Within r²SCAN, a freestanding sheet of WReS4 (uniaxial strain of +2% parallel to the shortest primitive vector) is found to have a lattice constant a of 3.302 Å, a lattice constant b of 5.479 Å, a mean distance to the nearest neighbour of 2.389 Å, a height between the outermost atoms of 3.105 Å, a shortest distance from Re to its first shell of neighbours of 2.370 Å and a longest distance from Re to its first shell of neighbours of 2.405 Å.
Within PBEsol, ordered Sn0.25Si0.75 (R3m, No. 160) (biaxial ε∥ = +0.75%, (0001) plane) is found to have a lattice constant a of 4.065 Å, a lattice constant c of 39.56 Å, a density of 3.572 g/cm³, a mean distance to the nearest neighbour of 2.432 Å, a shortest distance from Sn to its first shell of neighbours of 2.535 Å and a longest distance from Sn to its first shell of neighbours of 2.598 Å.
Within r²SCAN, MgZnHfSnO6 (R3, No. 146) is found to have a lattice constant a of 5.248 Å, a lattice constant c of 14.23 Å, a density of 7.089 g/cm³, a mean distance to the nearest neighbour of 2.014 Å, a shortest distance from Mg to its first shell of neighbours of 2.027 Å and a longest distance from Mg to its first shell of neighbours of 2.180 Å.
Sn2GeSi (P-4m2) (-1% biaxial strain in the (001) plane) was studied in PBEsol, where its lattice constant a equals 4.242 Å, its lattice constant c equals 6.098 Å, its density equals 5.118 g/cm³, its mean distance to the nearest neighbour equals 2.604 Å, its shortest distance from Sn to its first shell of neighbours equals 2.596 Å and its longest distance from Sn to its first shell of neighbours equals 2.628 Å.
Experiment gives YPtBi (F-43m) a = 6.652 Å (single crystal, 250 K, single-crystal X-ray diffraction). yttrium platinum bismuthide (YPtBi) (F-43m, No. 216) was studied in PBEsol, where its lattice constant a equals 6.649 Å, its density equals 11.14 g/cm³, its mean distance to the nearest neighbour equals 2.879 Å, its shortest distance from Pt to its first shell of neighbours equals 2.879 Å and its longest distance from Pt to its first shell of neighbours equals 2.879 Å.
Within PBEsol, Li2TiWO6 (R3, No. 146) (6 GPa) is found to have a lattice constant a of 5.003 Å, a lattice constant c of 13.64 Å, a density of 5.755 g/cm³, a mean distance to the nearest neighbour of 1.876 Å, a shortest distance from Li to its first shell of neighbours of 2.023 Å and a longest distance from Li to its first shell of neighbours of 2.164 Å.
In experiments on unstrained Sr3CrN3 (P63/m), a = 7.724, c = 5.249 Å (single crystal, single-crystal X-ray diffraction). Sr3CrN3 (P63/m, No. 176) (uniaxial strain ε = +1% along [1-100]) was studied in PBE, where its lattice constant a equals 7.881 Å, its lattice constant c equals 5.226 Å, its density equals 4.237 g/cm³, its mean distance to the nearest neighbour equals 2.130 Å, its shortest distance from Cr to its first shell of neighbours equals 1.725 Å and its longest distance from Cr to its first shell of neighbours equals 1.727 Å.
As measured, MgTe (P63mc) has a = 4.54, c = 7.39 Å (wurtzite, 298 K) and a density of 3.85 g/cm³ (wurtzite). Within PBEsol, wurtzite magnesium telluride is found to have a lattice constant a of 4.562 Å, a lattice constant c of 7.414 Å, a density of 3.775 g/cm³, a mean distance to the nearest neighbour of 2.788 Å, a shortest distance from Mg to its first shell of neighbours of 2.788 Å and a longest distance from Mg to its first shell of neighbours of 2.794 Å.
Within PBE, ordered Zr0.25Ti0.75O2 (C222, No. 21) (uniaxial strain ε = +2% along [001]) is found to have a lattice constant a of 5.403 Å, a lattice constant b of 9.946 Å, a lattice constant c of 5.566 Å, a density of 4.029 g/cm³, a mean distance to the nearest neighbour of 1.964 Å and a shortest distance from O to its first shell of neighbours of 1.934 Å.
Within PBE, a sheet of W2S3Se is found to have a lattice constant a of 3.219 Å, a lattice constant b of 5.569 Å, a mean distance to the nearest neighbour of 2.438 Å and a height between the outermost atoms of 3.302 Å.
Y6Fe4Pd13 (Im-3m, No. 229) was studied in PBE, where its lattice constant a equals 9.503 Å.
Experiment gives Zn0.5Mn0.5Se (alloy, wurtzite, P63mc) a density of 4.7869 g/cm³ (X-ray density, X-ray diffraction). MnZnSe2 (P3m1, No. 156) was studied in PBEsol, where its lattice constant a equals 4.042 Å, its lattice constant c equals 6.642 Å, its density equals 4.918 g/cm³, its mean distance to the nearest neighbour equals 2.462 Å, its shortest distance from Se to its first shell of neighbours equals 2.442 Å and its longest distance from Se to its first shell of neighbours equals 2.502 Å.
Experiment gives InS (orthorhombic, Pnnm) a density of 5.2 g/cm³ (298 K). indium monosulfide (InS) (C2/m, No. 12) was studied in PBE+D3(BJ), where its lattice constant a equals 11.67 Å, its lattice constant b equals 3.969 Å, its lattice constant c equals 4.244 Å, its density equals 5.314 g/cm³, its mean distance to the nearest neighbour equals 2.550 Å and its β of the conventional cell equals 111.0 °.
NaCrN2 (I-42d, No. 122) was studied in PBE, where its lattice constant a equals 5.119 Å, its lattice constant c equals 8.258 Å, its density equals 3.162 g/cm³, its mean distance to the nearest neighbour equals 1.958 Å, its shortest distance from Cr to its first shell of neighbours equals 1.777 Å and its longest distance from Cr to its first shell of neighbours equals 1.777 Å.
MnNF (Pmn21, No. 31) (uniaxial strain ε = -2% along [001]) was studied in PBEsol, where its lattice constant a equals 2.860 Å, its lattice constant b equals 9.681 Å, its lattice constant c equals 4.504 Å, its density equals 4.685 g/cm³, its mean distance to the nearest neighbour equals 1.845 Å and its shortest distance from F to its first shell of neighbours equals 1.947 Å.
Within PBEsol, Ga2CO (P3m1, No. 156) is found to have a lattice constant a of 3.301 Å, a lattice constant c of 5.227 Å, a density of 5.638 g/cm³, a mean distance to the nearest neighbour of 1.968 Å, a shortest distance from O to its first shell of neighbours of 2.044 Å and a longest distance from O to its first shell of neighbours of 2.112 Å.
Within PBEsol, ordered Hf0.75Ti0.25O2 (P-4m2, No. 115) is found to have a lattice constant a of 3.526 Å, a lattice constant c of 10.26 Å, a density of 9.262 g/cm³ and a mean distance to the nearest neighbour of 2.031 Å.
LuMn2O4 (I41/a, No. 88) was studied in PBE+U, where its lattice constant a equals 5.658 Å and its lattice constant c equals 9.735 Å.
BiTaSe4 (Cm, No. 8) (biaxial ε∥ = +1%, (100) plane) was studied in PBE+D3(BJ), where its lattice constant a equals 12.35 Å, its lattice constant b equals 3.656 Å, its lattice constant c equals 6.847 Å, its density equals 7.718 g/cm³, its mean distance to the nearest neighbour equals 2.630 Å and its shortest distance from Se to its first shell of neighbours equals 2.508 Å.
Within PBE, Ba3SrBi2 (Immm) (+1.5% biaxial strain in the (010) plane) is found to have a lattice constant a of 5.395 Å, a lattice constant b of 5.310 Å, a lattice constant c of 19.29 Å, a density of 5.513 g/cm³, a mean distance to the nearest neighbour of 3.670 Å and a shortest distance from Ba to its first shell of neighbours of 3.653 Å.
Cu2Al3 (Immm) (+1.6% uniaxial strain along [100]) was studied in PBEsol, where its lattice constant a equals 2.775 Å, its lattice constant b equals 3.619 Å, its lattice constant c equals 13.80 Å, its density equals 4.985 g/cm³, its mean distance to the nearest neighbour equals 2.633 Å and its shortest distance from Al to its first shell of neighbours equals 2.623 Å.
ordered Ge0.8125Si0.1875 (Cm, No. 8) was studied in PBE, where its lattice constant a equals 26.45 Å, its lattice constant b equals 4.036 Å, its lattice constant c equals 6.987 Å, its density equals 4.596 g/cm³, its mean distance to the nearest neighbour equals 2.459 Å and its β of the conventional cell equals 95.03 °.
Within r²SCAN, Ta2NbWC4 (P-6m2, No. 187) (biaxial ε∥ = -2%, (0001) plane) is found to have a lattice constant a of 2.953 Å, a lattice constant c of 11.54 Å, a density of 13.09 g/cm³, a mean distance to the nearest neighbour of 2.213 Å, a shortest distance from C to its first shell of neighbours of 2.190 Å and a longest distance from C to its first shell of neighbours of 2.275 Å.
Experiment gives Ge (Fd-3m) a = 5.66 Å (diamond, 300 K) and a density of 5.323 g/cm³ (diamond cubic, 293 K). diamond-cubic germanium (Fd-3m, No. 227) was studied in PBE, where its lattice constant a equals 5.759 Å, its density equals 5.053 g/cm³ and its mean distance to the nearest neighbour equals 2.494 Å.